DFT-r2SCAN predicts that B4CoZr in Cmmm (no spin) has a cell volume per atom of 8.7 Å3/atom.

When CoO(OH) (P63/mmc) is measured, the volume is 7.77 Å³/atom (diffraction). r2SCAN+U+rVV10 gives CoO(OH) in R3m a cell volume per atom of 7.6 Å3/atom.

DFT-r2SCAN gives FeGd2Os3 in R-3m a cell volume per atom of 17.8 Å3/atom.

DFT-r2SCAN predicts that Li2InGaTe4 in I-4 has a cell volume per atom of 31.7 Å3/atom.

DFT-PBE predicts that CoFe4MnSi4 in Cm has a cell volume per atom of 10.7 Å3/atom.

DFT-PBE predicts that BaK2Se4Sn in I-42d has a cell volume per atom of 34.0 Å3/atom.

Experiment gives AgPS4Zn (Pna21) a volume of 20.59 Å³/atom (diffraction). DFT-r2SCAN gives AgPS4Zn in Pna21 a cell volume per atom of 20.9 Å3/atom.

DFT-r2SCAN gives Al4CErMo2 in I4/mmm a cell volume per atom of 15.8 Å3/atom.

r2SCAN+U predicts that F3Ni in C2/c has a cell volume per atom of 10.7 Å3/atom.

DFT-r2SCAN predicts that CaIr4Ga2 in P42/mnm has a cell volume per atom of 16.5 Å3/atom.

Experiment gives AsFeO4 (P21/c) a volume of 12.36 Å³/atom (diffraction). r2SCAN+U gives AsFeO4 in Cc a cell volume per atom of 18.0 Å3/atom.

DFT-r2SCAN predicts that Cl4GeRb2 in I4/mmm has a cell volume per atom of 31.8 Å3/atom.

DFT-PBE predicts that B2HoOs2 in Fddd has a cell volume per atom of 14.6 Å3/atom.

r2SCANh gives Li2MgO2 in Fdd2 a cell volume per atom of 9.8 Å3/atom.

DFT-r2SCAN gives F6KPa in P-31c a cell volume per atom of 26.3 Å3/atom.

Measurements on SeTh (Fm-3m) find a volume of 25.35 Å³/atom (diffraction). DFT-r2SCAN predicts that rock-salt SeTh (no spin) has a cell volume per atom of 26.2 Å3/atom.